Within GGA-PBE, substitutional Sb on the Ge site (SbGe) in PbGe [F-43m] (1 in 16) is found to have a lattice constant a of 6.480 Å, a mean distance from the doped site to its 4 nearest neighbours of 2.985 Å and a change in volume per atom of 1.905 %.

Within GGA-PBE, Zr2HfN3 [I4/mmm] is found to have a lattice constant a of 3.235 Å, a lattice constant c of 13.74 Å, a density of 9.308 g/cm³, a mean distance to the nearest neighbour of 2.260 Å and a shortest distance between two atoms of 2.232 Å.

Within r²SCAN, substitutional Sb on the Te site (SbTe) (next to 3 Hg and 1 Zn) in ZnHgCd2Te4 [P3m1] (1 in 16) is found to have a lattice constant a of 4.532 Å, a lattice constant c of 15.07 Å, a mean distance from the doped site to its 4 nearest neighbours of 2.695 Å and a change in volume per atom of -0.414 %.

AlGaInSb3 [Imm2] was studied in GGA-PBEsol, where its lattice constant a equals 4.434 Å, its lattice constant b equals 4.442 Å and its lattice constant c equals 18.70 Å.

Within PBE+D3(BJ), substitutional P on the Se site (PSe) (next to 3 Hf) in ZrHfS3Se [P3m1] (1 in 6) is found to have a lattice constant a of 3.635 Å, a lattice constant c of 23.03 Å, a mean distance from the doped site to its 3 nearest neighbours of 2.552 Å and a change in volume per atom of -1.515 %.

Within GGA-PBEsol, TaSiC2 [P6_3mc] is found to have a lattice constant a of 3.205 Å, a lattice constant c of 10.98 Å, a density of 7.926 g/cm³, a mean distance to the nearest neighbour of 1.958 Å and a shortest distance between two atoms of 1.918 Å.

Within PBE+D3(BJ), vanadium(III) oxide chloride [Pmmn] is found to have a lattice constant a of 3.323 Å, a lattice constant b of 3.756 Å, a lattice constant c of 7.750 Å, a density of 3.516 g/cm³, a mean distance to the nearest neighbour of 2.081 Å and a mean spacing of the layers of 7.750 Å. When VOCl (Pmmn) is measured, a = 3.295 Å (powder X-ray Rietveld refinement, on the paper's own axes) and the density is 3.44 g/cm³ (FeOCl type, 298 K, pycnometer).

Within PBE+D3(BJ), h-gallium(II) telluride is found to have a lattice constant a of 4.073 Å, a lattice constant c of 16.67 Å, a density of 5.475 g/cm³, a mean distance to the nearest neighbour of 2.563 Å and a mean spacing of the layers of 8.333 Å. Experiment gives it a = 4.06, c = 16.96 Å (GaS type). Experiment gives GaTe (monoclinic, C2/m) a density of 5.44 g/cm³.

B27 iron monoboride was studied in GGA-PBE, where its lattice constant a equals 5.410 Å, its lattice constant b equals 2.946 Å, its lattice constant c equals 3.995 Å, its density equals 6.953 g/cm³, its mean distance to the nearest neighbour equals 1.965 Å and its shortest distance between two atoms equals 1.792 Å. In experiments on it, a = 5.502, b = 2.948, c = 4.06 Å (300 K, diffraction, on the paper's own axes) and the density is 6.75 g/cm³.

Substitutional Sn on the As site (SnAs) (next to 3 Ga and 1 In) in Al2Ga2InAs5 [Cm] (1 in 15) was studied in GGA-PBEsol, where its lattice constant a equals 7.069 Å, its lattice constant b equals 4.085 Å, its lattice constant c equals 16.92 Å, its mean distance from the doped site to its 4 nearest neighbours equals 2.624 Å and its change in volume per atom equals 1.500 %.

ScInAlGaO6 [R3] was studied in GGA-PBEsol, where its lattice constant a equals 5.127 Å and its lattice constant c equals 13.95 Å.

Within GGA-PBE, Ta substituting for Nb in TiNbSi2 [Immm] (1 in 8) is found to have a lattice constant a of 3.569 Å, a lattice constant b of 4.551 Å, a lattice constant c of 7.533 Å, a mean distance from the doped site to its 12 nearest neighbours of 2.814 Å and a change in volume per atom of -0.021 %.